{"formula": "LiB2O3F", "sg": "R3", "case": "element: F", "xc": "r2SCAN, harmonic", "lowest optical phonon at Γ (negative if imaginary) by r2SCAN [cm⁻¹]": 102, "highest phonon at Γ without the LO shift by r2SCAN [cm⁻¹]": 1300, "lowest phonon among the waves that double the cell (negative if imaginary) by r2SCAN [cm⁻¹]": 30, "most imaginary phonon (negative, or 0 if there is none) by r2SCAN [cm⁻¹]": 0, "top of the phonon spectrum by r2SCAN [cm⁻¹]": 1458, "mean phonon frequency by r2SCAN [cm⁻¹]": 620}
{"formula": "cubic AgNa3Br4", "sg": "Pm-3m", "case": "element: Ag, at: R", "xc": "r2SCAN, harmonic", "lowest optical phonon at Γ (negative if imaginary) by r2SCAN [cm⁻¹]": 38, "highest phonon at Γ without the LO shift by r2SCAN [cm⁻¹]": 163, "lowest phonon among the waves that double the cell (negative if imaginary) by r2SCAN [cm⁻¹]": 17, "most imaginary phonon (negative, or 0 if there is none) by r2SCAN [cm⁻¹]": 0, "top of the phonon spectrum by r2SCAN [cm⁻¹]": 206, "mean phonon frequency by r2SCAN [cm⁻¹]": 105}
{"formula": "Al2O3", "sg": "Cmc21", "experimental value": "Al2O3 (corundum, R-3c): highest zone-centre phonon 751 cm⁻¹ (ceramic, Raman backscattering)", "xc": "r2SCAN, harmonic", "lowest optical phonon at Γ (negative if imaginary) by r2SCAN [cm⁻¹]": 111, "highest phonon at Γ without the LO shift by r2SCAN [cm⁻¹]": 921, "lowest phonon among the waves that double the cell (negative if imaginary) by r2SCAN [cm⁻¹]": 40, "most imaginary phonon (negative, or 0 if there is none) by r2SCAN [cm⁻¹]": 0, "top of the phonon spectrum by r2SCAN [cm⁻¹]": 978, "mean phonon frequency by r2SCAN [cm⁻¹]": 492}
{"formula": "Cu2ZnSiO4", "sg": "C222", "case": "element: Cu", "xc": "r2SCAN, harmonic", "lowest optical phonon at Γ (negative if imaginary) by r2SCAN [cm⁻¹]": 91, "highest phonon at Γ without the LO shift by r2SCAN [cm⁻¹]": 929, "lowest phonon among the waves that double the cell (negative if imaginary) by r2SCAN [cm⁻¹]": 39, "top of the phonon spectrum by r2SCAN [cm⁻¹]": 1013, "mean phonon frequency by r2SCAN [cm⁻¹]": 394, "ratio of the lowest phonon gap's upper edge to its lower (1 if there is no gap) by r2SCAN": 1.02}
{"formula": "tetragonal NiSrSi3", "sg": "I4mm", "case": "element: Ni", "xc": "r2SCAN, harmonic", "lowest optical phonon at Γ (negative if imaginary) by r2SCAN [cm⁻¹]": 149, "highest phonon at Γ without the LO shift by r2SCAN [cm⁻¹]": 352, "lowest phonon among the waves that double the cell (negative if imaginary) by r2SCAN [cm⁻¹]": 107, "most imaginary phonon (negative, or 0 if there is none) by r2SCAN [cm⁻¹]": 0, "top of the phonon spectrum by r2SCAN [cm⁻¹]": 352, "mean phonon frequency by r2SCAN [cm⁻¹]": 220}
{"formula": "monoclinic Zn2NH2F3", "sg": "Cm", "xc": "r2SCAN+rVV10, harmonic", "lowest optical phonon at Γ (negative if imaginary) by r2SCAN [cm⁻¹]": 112, "highest phonon at Γ without the LO shift by r2SCAN [cm⁻¹]": 3530, "lowest phonon among the waves that double the cell (negative if imaginary) by r2SCAN [cm⁻¹]": 23, "most imaginary phonon (negative, or 0 if there is none) by r2SCAN [cm⁻¹]": 0, "top of the phonon spectrum by r2SCAN [cm⁻¹]": 3543, "mean phonon frequency by r2SCAN [cm⁻¹]": 644}
{"formula": "orthorhombic vanadium monoxide (VO)", "sg": "Pmmn", "xc": "harmonic phonons (r2SCAN, with PBE+U's Born charges)", "lowest optical phonon at Γ (negative if imaginary) by r2SCAN [cm⁻¹]": 191, "highest phonon at Γ without the LO shift by r2SCAN [cm⁻¹]": 480, "lowest phonon among the waves that double the cell (negative if imaginary) by r2SCAN [cm⁻¹]": 114, "most imaginary phonon (negative, or 0 if there is none) by r2SCAN [cm⁻¹]": 0, "top of the phonon spectrum by r2SCAN [cm⁻¹]": 631, "mean phonon frequency by r2SCAN [cm⁻¹]": 345}
{"formula": "orthorhombic AlLuC", "sg": "Cmcm", "xc": "r2SCAN+rVV10, harmonic", "lowest optical phonon at Γ (negative if imaginary) by r2SCAN [cm⁻¹]": 125, "highest phonon at Γ without the LO shift by r2SCAN [cm⁻¹]": 633, "lowest phonon among the waves that double the cell (negative if imaginary) by r2SCAN [cm⁻¹]": 52, "most imaginary phonon (negative, or 0 if there is none) by r2SCAN [cm⁻¹]": 0, "top of the phonon spectrum by r2SCAN [cm⁻¹]": 680, "mean phonon frequency by r2SCAN [cm⁻¹]": 320}